Simulation summary

hcp silver, (10-10) plane strained biaxially by +1.2% | EAM (force field) | strain energy Es: 2.176 meV atom⁻¹ | average in-plane stress (tensile positive): 1.706 GPa
cubic V-Co compound V3Co (Pm-3n, No. 223) | DFT-PBE | a-axis length: 4.648 angstrom | mass density: 7.004 g/cm³ | mean NN distance: 2.393 angstrom; vs experiment: a = 4.681 Å (A15)
orthorhombic vanadium diselenide (VSe2) (Pnnm, No. 58) | DFT-PBE | magnetic moment: 0.36 μ_B/atom
Cd3HgSeTe3 (R3m) | revTPSS (remark: doubtful: it includes the strain energy of another functional's geometry) | E_form: -0.32 eV/atom
rutile (titanium dioxide), +1% [001] uniaxial strain | PET-OMAD-S (machine-learned potential) | atomic volume: 10.3 Å³/atom; vs experiment: unstrained TiO2 (P42/mnm): volume = 10.39 Å³/atom (300 K, diffraction)
rhombohedral Pt-Ni-Cu compound PtNi2Cu4 (R3m, No. 160), +1% [0001] uniaxial strain | DFT-PBE | density of states within about 0.2 eV of the Fermi energy: 0.666 states/eV per atom | strain energy Es: 0.852 meV atom⁻¹ | stress along the uniaxial loading direction (positive for tension): 2.334 GPa
tetragonal potassium lanthanum titanium oxide KLaTi2O6 (P4/mmm, No. 123), (001) plane strained biaxially by +1.2% | DFT-HSE06 | theoretical bandgap energy: 3.24 eV
TiNF (F-43m) | DFT-PBE | lowest optical-branch frequency at the BZ center (negative for an imaginary mode): 145.4 cm-1
tetragonal praseodymium palladium antimonide PrPd2Sb2 (I4/mmm, No. 139) | DFT-PBE | atomic volume: 23.2 Å³/atom
GeTiO3 (Pm-3m) | DFT-PBE | lowest optical-branch frequency at the BZ center (negative for an imaginary mode): -236.1 cm-1 | average ε∞: 9.661 | zero-frequency electronic refractive index (directional average): 3.108 | optical anisotropy Δn (ne − no): 0.000
hexagonal TiSiC2 (P63mc, No. 186) | DFT (LDA) | theoretical Eg (direct): 1.150 eV
cubic cupric oxide (CuO) (Fm-3m, No. 225) | PET-OMat-S (machine-learned potential) | shear modulus (VRH average): 10.12 GPa | E_Hill: 29.76 GPa | C11: 174.3 GPa | C12: 166.0 GPa | C44: 17.99 GPa | νH: 0.471; vs experiment: CuO (C2/c): shear modulus = 47 GPa (polycrystal, measured elastic data extrapolated to full density), Young's modulus = 125 GPa (polycrystal, measured elastic data extrapolated to full density), Poisson's ratio = 0.31 (polycrystal, measured elastic data extrapolated to full density)
tetragonal magnesium strontium oxide MgSrO4 (I422, No. 97) | DFT-HSE06 | theoretical bandgap energy: 4.46 eV
rhombohedral TiWCP (R3m, No. 160) | DFT-PBE | density of states within about 0.2 eV of the Fermi energy: 0.519 states/eV per atom | Fermi velocity averaged over the Fermi surface: 3.938 10⁵ m/s
B1 scandium nitride | DFT (LDA) | atomic volume: 10.9 Å³/atom; vs experiment: volume = 10.94 Å³/atom (diffraction)
orthorhombic indium gold oxide InAuO (Cmme, No. 67), at 3 GPa | PBE+D3 | atomic volume: 19.2 Å³/atom
Cs5LiS6 (Amm2) | DFT-r2SCAN | electron effective mass m*: 0.91 m_e
beta-quartz GeO2 (P6222) | DFT (LDA) | atomic volume: 15.6 Å³/atom; vs experiment: GeO2 (P42/mnm): volume = 9.26 Å³/atom (diffraction)
InGaSb2 (P3m1) | r2SCANh (remark: doubtful: the step to a band edge, which was taken from another method's bands, may not hold here) | theoretical Eg (direct): 0.444 eV; vs experiment: Ga0.5In0.5Sb (alloy, F-43m): band gap = 0.43 eV
K2Zn3P2Br2 (Ima2) | PET-OMAD-S (machine-learned potential) (remark: doubtful) | E_form: -0.71 eV/atom
tetragonal Ga5Sb4Bi (I-4m2, No. 119) | DFT-PBE (remark: without LO-TO splitting) | maximum zone-center phonon frequency (no LO-TO splitting): 211 cm-1
rhombohedral Pt-Zn compound PtZn (R-3m, No. 166) | DFT-PBEsol | density of states within about 0.2 eV of the Fermi energy: 0.512 states/eV per atom | Fermi velocity averaged over the Fermi surface: 6.874 10⁵ m/s
hexagonal tungsten sulfoselenide (WSeS) (P-6m2, No. 187) | HSE06@PBE | theoretical bandgap energy: 0.98 eV; vs experiment: WSeS (P3m1): optical gap = 1.89 eV (film, 1 layer, 4 K, reflectance contrast and photoluminescence)
monoclinic LuScSi2O7 (C2/c, No. 15) | SevenNet-l3i5 (machine-learned potential) | atomic volume: 12.3 Å³/atom